AlBP₂ (space group P-4m2) | PET-OMAD-S (machine-learned potential) | atomic volume 15.7 Å^3/atom
Mn-Pt-Ni compound MnPtNi₂ (space group I-4m2) | DFT-PBEsol | atomic volume 12.0 Å^3/atom
Ta₂ZrC₃ (tantalum zirconium carbide) (space group P4/nmm) | DFT-HSE06 | atomic volume 11.6 Å^3/atom
Y2PtAg (space group Amm2) | r2SCAN+SOC | atomic volume 23.2 Å^3/atom
Cd₂Si₂PSb₃ (space group C2) | DFT-PBEsol | atomic volume 27.2 Å^3/atom
HP-Bi₂O₃, (10-10) biaxial strain, ε = +1.6% | DFT-r2SCAN | atomic volume 16.5 Å^3/atom; vs observed: unstrained Bi2O3 (P-421c): volume 16.88 Å³/atom (diffraction)
Ba-La-Cd-Zn compound BaLaCd₂Zn₂ (space group P-3m1) | DFT-r2SCAN | atomic volume 28.1 Å^3/atom
Ni-Cu compound NiCu₄ (space group I4/m) | DFT (LDA) | atomic volume 10.8 Å^3/atom